{"formula": "LaPd6Sn", "sg": "No. 123", "xc": "r2SCAN", "EFG Vzz (La) [×10²¹ V/m²]": -0.74, "η of the EFG at La": 0.00, "La NQCC (absolute value) [MHz]": 3.68, "highest zero-field quadrupole resonance frequency of the La nuclei [MHz]": 0.789, "EFG Vzz (Sn) [×10²¹ V/m²]": -4.73, "η of the EFG at Sn": 0.00}
{"formula": "LiTlCo2F8", "sg": "No. 65", "xc": "r2SCAN+U", "energy separation to the next valence band of the same spin [eV]": 0.01}
{"formula": "Na2PdTe2", "sg": "No. 36", "xc": "r2SCAN+rVV10", "formation enthalpy [eV per atom]": -0.8}
{"formula": "NaAs4O6Br", "sg": "No. 62", "experiment": "volume = 16.65 Å³/atom (diffraction)", "xc": "r2SCAN+rVV10", "average volume per atom [Å³/atom]": 16}